First-principles data

Within rev-vdW-DF2, Pd2Se3S (#7) is found to have a volume of 20.6 Å³/atom.

Ti3CN2 (#71) was studied in DFT-r2SCAN, where its density of states within about 0.2 eV of the Fermi level equals 0.351 states/eV per atom.

GaAl5N6 (P31m) (-1% biaxial strain in the (11-20) plane) was studied in RPBE+D3, where its calculated smallest direct gap equals 3.746 eV.

ZnO (zinc oxide) (#216) was studied in DFT-r2SCAN, where its volume equals 11.9 Å³/atom. Experiment gives ZnO (P63mc) a volume of 11.90 Å³/atom (298 K, diffraction).